LAK predicts that Al has an average DOS within approximately ±0.4 eV of the Fermi level of 0.371 states/eV per atom.

HSE06@PBE predicts that wurtzite SiC ((101̄0) in-plane biaxial strain of -1%) has a computed direct gap Eg,dir of 5.030 eV. Experimentally, unstrained SiC (cubic, F-43m) has a smallest direct gap of 6.0 eV (300 K).

PBE gives NaI (space group Fm3̄m, #225) (remark: without LO-TO splitting) a highest Γ-point phonon frequency of 104 cm⁻¹. In the lab, NaI (Fm-3m) shows a highest zone-centre phonon of 115 cm⁻¹ (film, far-infrared transmission).

LDA predicts that L12 HfIr₃ has an average DOS within approximately ±0.2 eV of the Fermi level of 0.672 states/eV per atom, an average vF of 5.226 10⁵ m/s, a shear modulus (VRH average) of 175.5 GPa, a VRH Young's modulus of 446.5 GPa, a second-order elastic constant C11 of 476.8 GPa and a second-order elastic constant C12 of 250.6 GPa.

PET-OMAD-S (machine-learned potential) predicts that cubic SrF₂ (space group Fm3̄m, #225) ((110) in-plane biaxial strain of -1.5%) has a strain-induced change in total energy of 2.912 meV atom⁻¹ and a mean in-plane stress σ∥ (positive = tensile) of -2.001 GPa.

PBEsol gives Ni3Sc2S2 (space group R-3m) a density ρ of 5.392 g/cm^3, an average distance from each atom to its closest neighbor of 2.297 Å, a lattice constant a of 5.143 Å, a unit-cell parameter c of 13.32 Å and a Sc-site bond distance averaged over the first neighbor shell of 2.655 Å.

GW (G0W0 from LDA) gives rock salt MgSe a computed Eg of 2.71 eV. In the lab, MgSe (zincblende, F-43m) shows a band gap of 4.0 eV.

r2SCAN gives Y₂C (space group R3̄m, #166) an in-plane ρ0 × λ (⊥ c) of 16.73 10⁻¹⁶ Ω m² and a c-axis resistivity–mean free path product of 51.16 10⁻¹⁶ Ω m².

PBEsol+SOC gives body-centered cubic K a computed Eg of 0.00 eV. In the lab, K (Im-3m) shows a band gap of 0 eV (a metal, no gap).

HSE06@PBE gives BeZnSeTe (space group P3m1, #156) a computed Eg of 2.20 eV.

RPBE predicts that CoB (space group Pm3̄m, #221) has an average DOS within approximately ±0.2 eV of the Fermi level of 0.452 states/eV per atom, an average vF of 2.780 10⁵ m/s, a ħω_p (directional average) of 4.949 eV and a bulk resistivity × MFP, directional mean of 11.39 10⁻¹⁶ Ω m².

PBEsol predicts that Ca₂ZnAs₂ (space group I4/mmm, #139) has a lowest q = 0 optical phonon frequency ν_opt (minus sign if imaginary) of 37.66 cm⁻¹.

PET-OMat-S (machine-learned potential) predicts that LaIrSi₃ (space group I4mm, #107) ((001) in-plane biaxial strain of +2%) has a strain-induced change in total energy of 8.436 meV atom⁻¹ and a mean in-plane stress σ∥ (positive = tensile) of 3.654 GPa.

PET-OMat-S (machine-learned potential) gives AgCuSn (space group F-43m) a lowest q = 0 optical phonon frequency ν_opt (minus sign if imaginary) of 111.9 cm⁻¹.

PBEsol predicts that Li2CN2 (space group I4/mmm) has an atomic volume of 11.7 Å³ per atom. Experiment gives it a volume of 11.78 Å³/atom (diffraction).

GFN1-xTB (tight binding) predicts that InAlPAs (space group P3m1) (+0.75% biaxial strain in the (0001) plane) has a strain-induced change in total energy of 0.959 meV atom⁻¹ and a mean in-plane stress σ∥ (positive = tensile) of 0.944 GPa.

PBEsol gives WNbCSi (space group Pmm2, #25) an atomic volume of 13.4 Å³ per atom.

HSE06@PBE predicts that AgAlO2 (space group P63/mmc) (at 4 GPa) has a computed Eg of 2.93 eV. As measured, AgAlO2 (orthorhombic β, Pna21) at ambient pressure has a band gap of 2.95 eV.

r2SCAN gives cristobalite-type BAsO₄ (space group I4̄, #82) ((001) in-plane biaxial strain of +1.5%) an atomic volume of 11.7 Å³ per atom. As measured, unstrained BAsO4 (I-4) has a volume of 11.26 Å³/atom (diffraction).

PBEsol gives rutile-type SiO₂ (-1% uniaxial deformation along [110]) an atomic volume of 7.8 Å³ per atom. In the lab, unstrained SiO2 (P42/mnm) shows a volume of 7.75 Å³/atom (diffraction).

PBEsol gives otavite (CdCO3) (space group R-3c) (+0.75% uniaxial strain along [0001]) a computed Eg of 2.74 eV.

r2SCAN predicts that ordered Nb₀.₅Ta₀.₅Mo (space group Cmmm, #65) has an atomic volume of 16.7 Å³ per atom.

PW91 gives wurtzite CuI an atomic volume of 28.3 Å³ per atom. Experimentally, CuI (P63mc) has a volume of 28.51 Å³/atom (diffraction).

GW (G0W0 from LDA) gives antifluorite Mg₂Si a computed direct gap Eg,dir of 2.300 eV. As measured, it has a smallest direct gap of 2.17 eV (roughly, at 77 K, by reflectivity).